DFT results

Be₁₇Zr₂ [R-3m] by r²SCAN+rVV10 => density of states within about 0.4 eV of the Fermi level 0.153 states/eV per atom
Mn₂Fe₅Co [R3m] by PET-OMat-S (machine-learned potential) => shear modulus (Hill average) 94.14 GPa, Young's modulus (Hill average) 213.9 GPa, elastic constant C11 279.5 GPa, elastic constant C12 30.43 GPa, elastic constant C13 -20.47 GPa, elastic constant C33 343.6 GPa
NbCo₅PtAl [Amm2] by optPBE-vdW => density of states within about 0.4 eV of the Fermi level 1.145 states/eV per atom, spin polarisation near the Fermi level -41.23 %, largest spin moment on one atom 1.353 μB
Magnéli phase Ti₅O₉, manganese atom occupying a titanium lattice site (site 1 of 6), substituted fraction x = 1/10 by HSE12s => net spin moment of the cell 7 μB, largest spin moment on one atom 4.227 μB
D019 WIr3 [P63/mmc] by HSE06 => density of states within about 0.4 eV of the Fermi level 0.441 states/eV per atom
CaY₂Cu₆ [P6/mmm] by PBEsol => density of states within about 0.4 eV of the Fermi level 0.566 states/eV per atom
In₄GaAl₂As₇ [R3m] by r2SCAN => lattice constant a 4.185 Å, lattice constant c 72.06 Å
LaPtPdIn, film with its surfaces parallel to the (10-10) planes, approx. thickness 8 Å, Lu instead of the outermost La by PBEsol => mean distance to the nearest neighbour 2.695 Å, height between the outermost atoms 6.198 Å, distance from a replaced site to the nearest atom of the rest of the film 2.690 Å
TiTa₂Mo [Immm], (010) face, 6.9 Å thick by LDA => density of states within about 0.2 eV of the Fermi level 1.325 states/eV per atom
RuIn₃, film with its surfaces parallel to the (100) planes, approx. thickness 10 Å, Tl instead of the outermost In by PBEsol => computed band gap 0.00 eV
Cu₃PSe₄ (copper selenophosphate) [I-42m], tin atom occupying a phosphorus lattice site, substituted fraction x = 1/5 by HSE06 => computed widest gap near the Fermi level 0.812 eV, computed gap between filled and empty levels 0.000 eV; vs observed: undoped Cu3PSe4 (Pmn21): band gap = 1.35 eV (optical band gap)
MnIr₂Co [P4/mmm], neutral nitrogen interstitial defect, 32-atom supercell by r2SCAN => density of states within about 0.4 eV of the Fermi level 0.944 states/eV per atom, spin polarisation near the Fermi level 12.15 %, net spin moment of the cell 42.35 μB, largest spin moment on one atom 3.414 μB
Sr4CaS5 [I4/mmm] by PBEsol => elastic Debye temperature 353.6 K
ScIrGa₂ [Cmcm] by r2SCAN => volume 16.7 Å³/atom
Pd₂Al [Pnma], (100) face, 5.4 Å thick by HISS+SOC => density of states within about 0.2 eV of the Fermi level 0.379 states/eV per atom
NaLaC₂O₆ [Pmc2₁], barium atom occupying a lanthanum lattice site, substituted fraction x = 1/4 by optB86b-vdW => net spin moment of the cell 0.970 μB, largest spin moment on one atom 0.121 μB